HfSeTe (P3m1) by TASK => computed band gap 0.5 eV
LaPt5 (P6/mmm) by DFT (r2SCAN) => computed band gap 0.0 eV [measured: band gap 0 eV (CaCu5 type, a metal, no gap)]
ordered TaW₀.₅Mo₀.₅N₂ (P3m1), at 8 GPa by AM05 => computed band gap 0.0 eV
trisilver phosphate (P-43n) by BEEF-vdW => computed band gap 0.4 eV
Cs₂HfPbSe₄ (P2/m) by hybrid DFT (HSE06) => computed band gap 1.2 eV
C₄MoNb₂Ta (P-1), C2/m order by r2SCAN+SOC => computed band gap 0.0 eV
YAg2Ga2 (I4/mmm), at 2.5 GPa by DFT (r2SCAN) => computed band gap 0.0 eV
hexagonal GST147, +4.5% shear strain between [0001] and [1-100] by SCAN0 (remark: doubtful) => computed band gap 1.1 eV [measured: GeSb4Te7 (amorphous): optical gap 0.5 eV (film, optical transmission)]
Al₄AsGa₂P₅ (P3m1), -3% biaxial strain in the (0001) plane by DFT (r2SCAN) => computed band gap 1.2 eV
Al₂O₆SrZr (R32) by hybrid DFT (HSE06) => computed band gap 5.0 eV
CdCl₆Sn (P312) by DFT (PBEsol) => computed band gap 1.5 eV
C₂H₂Cl₄ (P2₁/c) by MN12-SX => computed band gap 6.7 eV
Al₃Cd₂CrO₈ (R-3m), +2.25% shear strain between [11-20] and [0001] by PBEsol+DMFT => computed band gap 2.7 eV
RhSc₂V₃ (R-3m) by r2SCAN+D3(BJ)-ATM => computed band gap 0.0 eV
krypton (Im-3m), at 2 GPa by HSE06+D3 => computed band gap 8.8 eV [measured: Kr (solid, Fm-3m) at ambient pressure: band gap 11.61 eV]
HfLaO₆P (P312), on the lattice of LaHfSbO6 by DFT (r2SCAN) => computed band gap 3.2 eV
titanium(IV) selenide (P6₃mc), -0.8% biaxial strain in the (0001) plane by HSE06+D3(BJ) => computed band gap 0.0 eV [measured: unstrained TiSe2 (1T, normal state (1x1x1), P-3m1): band gap 0.08 eV (300 K, ARPES)]
AsMgP (C222) by AK13 => computed band gap 2.0 eV
Bi₂In₄Se₉ (P-1) by DFT-LDA => computed band gap 0.5 eV
B₂Cr₂Ni (Immm) by r2SCAN-L => computed band gap 0.0 eV
Ga2Si2O7 (C2/m) by HSEsol => computed band gap 5.6 eV
ferroelectric lithium metaniobate (R3c), +4.5% shear strain between [0001] and [11-20] by DD-r2SCANH => computed band gap 5.6 eV [measured: unstrained LiNbO3 (ferroelectric, congruent, R3c): optical gap 3.94 eV (UV-VIS absorption)]
Zr3W3Ir2 (Pmm2) by hybrid DFT (HSE06) => computed band gap 0.0 eV
ordered In₀.₂₅Ga₀.₇₅N (R3m) by hybrid DFT (HSE06) => computed band gap 1.7 eV [measured: In0.25Ga0.75N (alloy, P63mc): band gap 2.55 eV (film, 105 nm, 295 K, optical transmission)]
Mo2SnSe6 (Cm), -2.4% biaxial strain in the (001) plane by r2SCAN+D3(BJ) => computed band gap 0.0 eV
Al₂GaMgZn (I4mm) by hybrid DFT (HSE06) => computed band gap 0.0 eV
pyrite-type PbO2 (Pa-3), +3% uniaxial strain along [111], other dimensions held by Hartree-Fock => computed band gap 6.4 eV [measured: unstrained PbO2 (β, P42/mnm): optical gap 1.7 eV]
HfZr2PdNi3Sb4 (Pm), +1.6% biaxial strain in the (001) plane by r2SCAN-L => computed band gap 0.0 eV
VNb2S3Se3 (P3m1), on the lattice of TaNb2S3Se3 by rev-vdW-DF2 => computed band gap 0.0 eV
BiTi (P6₃/mmc), started as P63/mmc by hybrid DFT (HSE06) => computed band gap 0.0 eV
C₃H₃N₇S₃ (P-1) by r2SCAN+D3(BJ) => computed band gap 1.0 eV
Br₂IK (R-3m) by PBEsol+D3 => computed band gap 1.6 eV